{"compound": "Ta9Co2S6", "space_group": "P-62m", "method": "revPBE", "V/N [Å³/atom]": 18.3}
{"compound": "RuNiGe2", "space_group": "P2_1", "method": "DFT-PBEsol", "remark": "doubtful", "density of states within about 0.2 eV of the Fermi energy [states/eV per atom]": 0.196}
{"compound": "SiO2", "space_group": "P1", "system": "P substituting for O (site 6 of 8), 1 in 16", "method": "DFT (LDA)", "calculated max. energy gap near EF [eV]": 2.827, "calculated E_gap (HOMO-LUMO) [eV]": 0.929, "experiment": "undoped SiO2 (phase not stated): band gap 9.0 eV (300 K)"}
{"compound": "chalcopyrite-type CuPN2", "system": "(110)-oriented surface, 9.3 Å thick film", "method": "DFT (LDA)", "EA [eV]": 4.32}
{"compound": "GaAl2N3", "space_group": "P3m1", "system": "neutral Al-on-Ga antisite defect (Al_Ga) (site 1 of 2), 48-atom supercell, referenced to the pure elements", "method": "DFT (r2SCAN)", "remark": "doubtful: it includes the strain energy of another functional's geometry", "defect formation enthalpy ΔHf [eV]": -2.06}
{"compound": "ytterbium(II) hydride", "space_group": "Pnma", "system": "(110)-oriented surface, 4.4 Å thick film", "method": "hybrid DFT (HSE06)", "remark": "4f levels left out", "ionization potential (IP) [eV]": 5.09}
{"compound": "Au3CuSn4", "space_group": "C2/m", "method": "DFT-PBEsol", "density of states within about 0.2 eV of the Fermi energy [states/eV per atom]": 0.328}
{"compound": "Ga5AlP4As2", "space_group": "P3m1", "system": "neutral Ga vacancy (V_Ga) (site 2 of 5), 36-site supercell", "method": "DFT (r2SCAN)", "calculated E_gap (HOMO-LUMO) [eV]": 0.000}
{"compound": "L10 IrV", "method": "MACE-MPA-0 (machine-learned potential)", "V/N [Å³/atom]": 13.8, "experiment": "volume 13.79 Å³/atom (diffraction)"}
{"compound": "MoGeSi", "space_group": "P2_1/m", "system": "(010)-oriented surface, 5.1 Å thick film", "method": "DFT-PBE", "electron work function [eV]": 4.57}
{"compound": "KNa3Se2", "space_group": "C2/m", "method": "PBE+D3", "average electron effective mass [mₑ]": 0.24}
{"compound": "InGaAlP3", "space_group": "Imm2", "method": "PET-MAD-S 1.6 (machine-learned potential)", "compression modulus [GPa]": 74}
{"compound": "ordered In0.2Ga0.8Sb", "space_group": "R3m", "system": "(11-20)-oriented surface, 4.4 Å thick film", "method": "RPBE", "remark": "doubtful: it includes the strain energy of another functional's geometry", "γ_surf [J m-2]": 0.25}
{"compound": "zinc-blende SiGe", "space_group": "F-43m", "system": "As substituting for Ge, 1 in 16", "method": "SevenNet-0 (machine-learned potential)", "substitutional energy [eV]": 0.03}
{"compound": "Ge2Sn3SiN8", "space_group": "Pm", "method": "DFT-PBEsol", "ρ_calc [g/cc]": 5.466, "average nearest-neighbor distance ⟨dNN⟩ [Å]": 1.867, "unit-cell parameter a [Å]": 8.307, "length of lattice vector b [Å]": 3.208, "unit-cell edge length c [Å]": 8.351, "β angle of the conventional unit cell [degrees]": 118.9}
{"compound": "Ti4CN3", "space_group": "Pmmm", "system": "O substitutional on N (O_N) (site 2 of 2), 8.33% O substitution", "method": "DFT-PBEsol", "unit-cell parameter a [Å]": 2.991, "length of lattice vector b [Å]": 4.225, "unit-cell edge length c [Å]": 5.991, "average bond length at the dopant site (6 nearest neighbors) [Å]": 2.192, "change in average atomic volume [%]": 0.286}